Calculated properties

Crystal, Space group, System, Functional, Remark, Result, measured
gold scandium oxide AuScO2, "R-3m, rhombohedral", -, HSE06 hybrid DFT, -, theoretical least direct gap 2.95 eV; density 8.23 g/cm³; energy above competing phases 18 meV/atom, -
SrCaOs6Pt2Sb24, R-3, temperature: 300, r2SCAN meta-GGA, -, lattice thermal conductivity along c at 300 K by the Boltzmann equation in r2SCAN 0.85 W/(m K), -
NdOs3IrSb12, R-3, (11-20) surface, r2SCAN meta-GGA, may be polar, surface energy 1.16 J/m², -
BiSbSeS3, C2/m, -, r2SCAN+rVV10, -, volume 24.9 Å³ per atom, -
Hf-Co-Al compound HfCoAl2, "Cmcm, orthorhombic", "(170) slab, spin-paired calculation", r2SCAN meta-GGA, -, surface energy 2.20 J/m², -
Y4Si3H4Br4F10, P-1, -, r2SCAN meta-GGA, -, density 3.60 g/cm³; energy above competing phases 82 meV/atom; cohesive energy 4.80 eV/atom, -
hafnium aluminum carbide HfAl4C4, "P-3m1, trigonal", (0001) slab, r2SCAN meta-GGA, -, ionization potential 4.09 eV, -
NiVOSeBr, "Pmmn, orthorhombic", -, "r2SCAN, for the best-conducting or the mean polarisation", above a zero of ε1 at 1.17 eV that is too damped to count, energy of the lowest plasmon for the best-conducting or the mean polarisation 17.76 eV, -
HgCdS4, P21/c, -, r2SCAN+rVV10, -, density 5.70 g/cm³; energy above competing phases 70 meV/atom; cohesive energy 2.67 eV/atom, -
scandium tantalum carbide ScTa3C4, "Pm-3m, cubic", -, "r2SCAN, with independent particles", -, film's extinction coefficient k at 193 nm 2.12; film's refractive index n at 193 nm 1.99; thickness for an optical density of 3 at 193 nm 50 nm, -
CsLi2Tl2ScF8, "P-3m1, trigonal", -, G0W0 from r2SCAN (with r2SCAN's spin-orbit coupling added), -, theoretical least direct gap by G0W0 with spin-orbit coupling 8.02 eV; theoretical excess of the least direct gap over the band gap by G0W0 with spin-orbit coupling 0.10 eV, -
K3Li2AlGe2S8, "P1, triclinic", -, r2SCAN meta-GGA, -, volume 26.5 Å³ per atom, -
Mo3Sb4AsTe2, "I4/mmm, tetragonal", -, HSE06 with spin-orbit coupling, -, excess of the least direct gap over the band gap by HSE06 with spin-orbit coupling 0.17 eV; narrowing of HSE06's band gap by spin-orbit coupling 0.01 eV, -
lanthanum iron rhodium oxide La2FeRhO6, "P21/c, monoclinic", -, r2SCAN+U, -, formation energy -2.67 eV per atom, -
cesium mercury zinc fluoride CsHgZnF6, "P42/mmc, tetragonal", -, r2SCAN meta-GGA, -, net magnetic moment 0.00 μB per atom, -
Ge3Sb4Te3, "R3m, rhombohedral", -, r2SCAN+rVV10, -, formation energy -0.02 eV per atom, -
CsHg3Cd3GeAs3Se12, "R3, rhombohedral", -, r2SCAN+rVV10, -, net magnetic moment 0.00 μB per atom, -
cesium neptunium oxide Cs2NpO4, "I4/mmm, tetragonal", -, r2SCAN+U, -, net magnetic moment 0.00 μB per atom, -
Ag5InSn, C2/c, (131) surface, r2SCAN meta-GGA, -, surface energy 0.76 J/m², -
vanadium technetium silicide VTc4Si3, "I4/mcm, tetragonal", -, r2SCAN meta-GGA, -, shear modulus 120 GPa; Young's modulus 314 GPa, -
tantalum nitride Ta2N, "P-31m, trigonal", (0001) slab, r2SCAN meta-GGA, -, surface energy 2.82 J/m², -
strontium titanium oxide SrTiO3, "Ima2, orthorhombic", -, r2SCAN meta-GGA, -, formation energy -3.45 eV per atom, "SrTiO3 (perovskite, Pm-3m): formation enthalpy -1653 kJ/mol (galvanic cell measurements)"
yttrium tungsten oxide YWO4, "Cmmm, orthorhombic", -, r2SCAN+U, -, density 7.13 g/cm³; energy above competing phases 74 meV/atom, -
GeTe, Cmc21, (041) surface, r2SCAN+D4, -, surface energy 0.21 J/m², -